{"compound": "pyrite-type RuSe2", "method": "optB88-vdW", "lowest zone-center optical phonon frequency (negative if imaginary) [1/cm]": 130.9}
{"compound": "Ru4Pd", "space_group": "No. 164", "method": "PET-OMat-S (machine-learned potential)", "V/N [A^3/atom]": 14.1}
{"compound": "Ta2NbVO10", "space_group": "No. 6", "system": "under biaxial strain of -1.6% in the (001) plane", "method": "PBE", "remark": "doubtful", "hole conductivity effective mass (directional harmonic mean) [m_e]": 2.846}
{"compound": "GaAl3N4", "space_group": "No. 9", "method": "SevenNet-l3i5 (machine-learned potential)", "V/N [A^3/atom]": 10.9}
{"compound": "Cr5B3", "space_group": "No. 140", "system": "uniaxial strain ε = -2.4% along [001]", "method": "PBE", "density of electronic states g(E) within roughly 0.4 eV on either side of the Fermi level [states/eV per atom]": 0.770, "strain energy [meV atom⁻¹]": 7.409, "tension-positive uniaxial stress [GPa]": -11.03}
{"compound": "Nb2CSi", "space_group": "No. 59", "method": "r2SCAN", "density of electronic states g(E) within roughly 0.2 eV on either side of the Fermi level [states/eV per atom]": 0.544}
{"compound": "ZnSnO2", "system": "sheet", "method": "HSE06@PBE", "EA [eV]": 2.61}
{"compound": "Mn2FeNi9", "space_group": "No. 123", "method": "SevenNet-0 (machine-learned potential)", "C44 [GPa]": 76.33}
{"compound": "GeBi4Te7", "space_group": "P-3m1", "system": "+1% biaxial strain in the (0001) plane", "method": "LDA", "remark": "doubtful: the gap is so narrow that the bands may be inverted", "me* [m_e]": 0.11, "expt.": "GeBi4Te7 (P-3m1): electron mass = 0.27 m_e (298 K, conductivity mass, strongly degenerate n-type, plasma-edge reflectivity)"}
{"compound": "Sn2SiGeO8", "space_group": "No. 1", "system": "under biaxial strain of +1.6% in the (010) plane", "method": "r2SCAN", "strain energy [meV atom⁻¹]": 1.398, "average in-plane normal stress (+ tensile, − compressive) [GPa]": 0.801}
{"compound": "La2MnCoSi2", "space_group": "P-4m2", "system": "+2% biaxial strain in the (001) plane, other dimensions held", "method": "PBE", "density of electronic states g(E) within roughly 0.2 eV on either side of the Fermi level [states/eV per atom]": 0.896, "spin polarisation near the Fermi level [%]": -27.85, "largest local magnetic moment (spin contribution) [Bohr magnetons]": 0.906, "strain energy [meV atom⁻¹]": 9.670, "average in-plane normal stress (+ tensile, − compressive) [GPa]": 3.809}
{"compound": "Mg4Se3Te", "space_group": "No. 156", "method": "r2SCAN", "D_calc [g/cm^3]": 3.430, "average distance from each atom to its closest neighbor [angstrom]": 2.596, "lattice constant a [angstrom]": 4.304, "unit cell dimension c [angstrom]": 13.94, "average nearest-neighbor distance at the 4-coordinate Mg site [angstrom]": 2.631}
{"compound": "Li2TaNbO6", "space_group": "No. 5", "method": "HSE06@PBE", "computed direct band gap [eV]": 5.723}
{"compound": "Cs3Bi", "space_group": "No. 225", "method": "SCAN", "computed direct band gap [eV]": 1.086}
{"compound": "GeSiO4", "space_group": "P-421m", "system": "+1.5% uniaxial strain along [001], other dimensions held", "method": "HSE06@PBE", "computed direct band gap [eV]": 4.656}
{"compound": "ScInGaAlO6", "space_group": "No. 146", "system": "under biaxial strain of +3% in the (0001) plane", "method": "PBE", "V/N [A^3/atom]": 11.2}
{"compound": "WSSe", "space_group": "No. 164", "system": "uniaxial strain ε = +0.75% along [11-20]", "method": "PBE+D3(BJ)", "remark": "without LO-TO splitting", "highest optical phonon frequency at Γ [1/cm]": 419, "expt.": "WSSe (P3m1): highest zone-centre phonon = 422 cm⁻¹ (film, 1 layer, 10 K, Raman)"}
{"compound": "Zn6S5Te", "space_group": "Cm", "system": "-1% uniaxial strain along [100]", "method": "Stillinger-Weber (force field)", "strain energy [meV atom⁻¹]": 0.584, "tension-positive uniaxial stress [GPa]": -0.882}
{"compound": "GeSi5N8", "space_group": "No. 6", "system": "under biaxial strain of +1.5% in the (001) plane", "method": "MACE-MPA-0 (machine-learned potential)", "V/N [A^3/atom]": 11.1}
{"compound": "NbO2", "space_group": "No. 12", "system": "under biaxial strain of -1.2% in the (100) plane", "method": "WC", "V/N [A^3/atom]": 13.3, "expt.": "unstrained NbO2 (I41/a): volume = 11.69 Å³/atom (diffraction)"}
{"compound": "TaSSe", "space_group": "No. 187", "method": "r2SCAN+rVV10", "density of electronic states g(E) within roughly 0.2 eV on either side of the Fermi level [states/eV per atom]": 0.750}
{"compound": "Ba2ZrTaO6", "space_group": "No. 123", "method": "RPBE", "remark": "doubtful: it includes the strain energy of another functional's geometry", "E_f [eV/atom]": -2.87}
{"compound": "Ba2RuPbO6", "space_group": "No. 123", "method": "SevenNet-0 (machine-learned potential)", "V/N [A^3/atom]": 15.3}
{"compound": "wolframite-type ScTaO4", "method": "BLYP", "V/N [A^3/atom]": 12.2}